* BaEr₂ZnO₅ in No. 62: r2SCAN0 (remark: 4f levels left out) calculated least direct gap 5.83 eV
* cubic RuSe₂, on the r2SCAN structure: PBEsol with ACBN0's U's calculated band gap 0.82 eV; vs expt.: band gap 0.9 eV
* pyrite-type OsSe₂: revPBE+D3 volume 17.4 Å³ per atom; vs expt.: volume 17.52 Å³/atom (diffraction)
* Ta₂NiS₅ in No. 63: rev-vdW-DF2 formation energy -0.99 eV per atom